Computed values

We ran PW91 on Mg3ZnS4 in P3m1 and found that its calculated direct band gap is 2.728 eV. When HfCrN2 in Pmm2, #25 is calculated with PET-OMat-S (machine-learned potential), the modulus of rigidity (Hill average) is 157.4 GPa, the Hill Young's modulus EH is 384.4 GPa, the Poisson's ratio (Hill) is 0.221, the vL (polycrystal) is 6.397 km/s, the transverse elastic wave velocity in the polycrystal is 3.827 km/s and the Debye temperature from elastic wave velocities is 585.5 K. When Ti3W2Si3 in P63/mcm is calculated with PBEsol, the theoretical density is 8.278 g/cm^3, the mean nearest-neighbor separation is 2.534 Å, the a is 7.357 Å, the unit-cell parameter c is 5.096 Å and the average of the 15 shortest interatomic distances from the Ti site is 2.964 Å. We ran PBE on Ni3B in R-3c, #167 (using the Ni3C cell parameters) (remark: doubtful) and found that its DOS near EF (about ±0.2 eV) is 0.467 states/eV per atom. We ran PBE+U on Co4TlGaO7 in P63/mmc, #194 and found that its cell volume per atom is 13 Å3/atom. In the lab, LiCaAlF6 (P-31c) shows a band gap of 12.65 eV (single crystal, synchrotron VUV reflection and luminescence excitation spectra). When LiCaAlF6 in P-31c, #163 is calculated with PBE+D3(BJ), the calculated band gap Eg is 7.9 eV. We ran SevenNet-0 (machine-learned potential) on HfZrGeO6 in P3m1, #156 and found that its E_form is -2.6 eV/atom. We ran LDA on NaY2Zn8In in Pmm2 (+1.6% uniaxial strain along [001]) and found that its DOS near EF (about ±0.4 eV) is 0.475 states/eV per atom. As measured, HgTe (zinc blende, F-43m) has a highest zone-centre phonon of 116 cm⁻¹ (film, 1.5 K, resonant Raman scattering). We ran Stillinger-Weber (force field) on HgTe in F-43m (+0.8% uniaxial strain along [110]) (remark: without LO-TO splitting) and found that its highest phonon wavenumber at q = 0 (without LO–TO splitting) is 171 cm⁻¹. We ran PBEsol on Na3BiO4 in Cmmm, #65 ((001)-plane biaxial strain: -2.4%, cell clamped out of plane) and found that its strain energy per atom is 8.084 meV atom⁻¹ and its mean in-plane stress (negative in compression) is -4.010 GPa. We ran PET-MAD-S 1.6 (machine-learned potential) on Mo3Mn3Pt2 in P-6m2 (+0.8% uniaxial strain along [1-100]) and found that its strain energy per atom is 0.566 meV atom⁻¹ and its uniaxial stress σ (positive in tension) is 1.598 GPa. When a freestanding sheet of ScTeCl (using the GaTeCl cell parameters) is calculated with rSCAN, the electron affinity is 5.3 eV. Experimentally, BaCu2Se2 (I4/mmm) has a volume of 21.52 Å³/atom (diffraction). We ran PBE on BaCu2Se2 in I4/mmm and found that its cell volume per atom is 22 Å3/atom. When ordered Sn1.5Ge1.5N4 in Pm, #6 ((001) in-plane biaxial strain of +2.25%) is calculated with BLYP, the me* is 0.15 m_0. When a freestanding sheet of ordered W0.5Mo0.5O3 (+1% uniaxial strain along the shortest lattice vector) is calculated with PBEsol+U (remark: doubtful), the E_vac − E_VBM is 8.2 eV. We ran PBE on InOF in Fddd, #70 and found that its calculated direct band gap is 1.323 eV. We ran PBEsol on Ba2PbZr3O9 in P4/mmm, #123 (remark: doubtful) and found that its me* is 0.57 m_0. When TaNb5AsP5 in Cm is calculated with PET-MAD-S 1.6 (machine-learned potential), the modulus of rigidity (Hill average) is 98.37 GPa, the Hill Young's modulus EH is 246.9 GPa, the Poisson's ratio (Hill) is 0.255, the vL (polycrystal) is 6.324 km/s, the transverse elastic wave velocity in the polycrystal is 3.627 km/s and the Debye temperature from elastic wave velocities is 474.1 K. We ran rVV10 on CdGe2Br6 in P-3m1, #164 (remark: doubtful) and found that its directionally averaged hole effective mass (harmonic mean) is 1.651 m_0. When SiO2 (P3121) is measured, a = 4.91, c = 5.371 Å (α-quartz, polycrystal, natural mineral in ore, XRD Rietveld refinement) and the density is 2.65 g/cm³ (β-quartz (low-temperature form, trigonal), 293 K). When quartz (SiO2) in P3121, #152 is calculated with PBE, the a is 5.017 Å, the unit-cell parameter c is 5.506 Å, the theoretical density is 2.493 g/cm^3, the mean nearest-neighbor separation is 1.624 Å, the d_min(O–first shell) is 1.624 Å and the longest O bond length in the first coordination shell is 1.626 Å. When Ga2AlPAs2 in Pm is calculated with PBE, the directionally averaged hole effective mass (harmonic mean) is 0.158 m_0, the modulus of rigidity (Hill average) is 43.40 GPa, the Hill Young's modulus EH is 107.4 GPa, the Poisson's ratio (Hill) is 0.237 and the empirically estimated Vickers hardness is 6.553 GPa. We ran optB88-vdW on Na3As in Fm-3m, #225 (-0.5% axial strain in the [110] direction) (remark: without LO-TO splitting) and found that its highest phonon wavenumber at q = 0 (without LO–TO splitting) is 183 cm⁻¹. We ran PBEsol on Hf2CuZnSi4 in P-4m2, #115 and found that its a is 3.662 Å, its unit-cell parameter c is 8.936 Å, its theoretical density is 8.289 g/cm^3 and its mean nearest-neighbor separation is 2.559 Å. When ordered Sn0.5Ge0.25Si0.25 in Pmm2, #25 ((001) in-plane biaxial strain of +1.5%) is calculated with PBEsol+SOC, the DOS near EF (about ±0.2 eV) is 0.072 states/eV per atom. We ran PBEsol on Cs4PdNiSb4 in C2/m, #12 (remark: doubtful) and found that its directionally averaged hole effective mass (harmonic mean) is 1.348 m_0. When HfSnCl8 in P2, #3 (-4.5% axial strain in the [100] direction) is calculated with PBE+D3(BJ), the a is 5.910 Å, the b-axis length is 7.554 Å, the unit-cell parameter c is 6.206 Å, the theoretical density is 3.594 g/cm^3, the mean nearest-neighbor separation is 2.381 Å and the d_min(Hf–first shell) is 2.316 Å. When MnCo3 in R-3m, #166 is calculated with MEAM (force field), the cell volume per atom is 11 Å3/atom. When CoNi3Si8 in P4/mmm (+2% biaxial strain in the (001) plane, other dimensions held) is calculated with GFN1-xTB (tight binding), the strain energy per atom is 8.555 meV atom⁻¹ and the mean in-plane stress (negative in compression) is 4.302 GPa. We ran r2SCAN on ordered Hf0.5Zr0.5N in P-3m1, #164 and found that its cell volume per atom is 12 Å3/atom. When NbAsO5 in P4/nmm, #129 (+2% axial strain in the [110] direction) is calculated with MACE-MPA-0+D3(BJ) (machine-learned potential), the strain energy per atom is 2.287 meV atom⁻¹ and the uniaxial stress σ (positive in tension) is 2.750 GPa. When In4N3Cl3 in Cm, #8 ((001) in-plane biaxial strain of +1%) is calculated with HSE06@PBE (remark: doubtful: the step to a band edge, which was taken from another method's bands, may not hold here), the calculated band gap Eg is 0.4 eV. In the lab, YAlO3 (perovskite, Pnma) shows a formation enthalpy of -1813.4 kJ/mol (298 K). We ran PBE on YAlO3 in R3, #146 and found that its E_form is -3.2 eV/atom.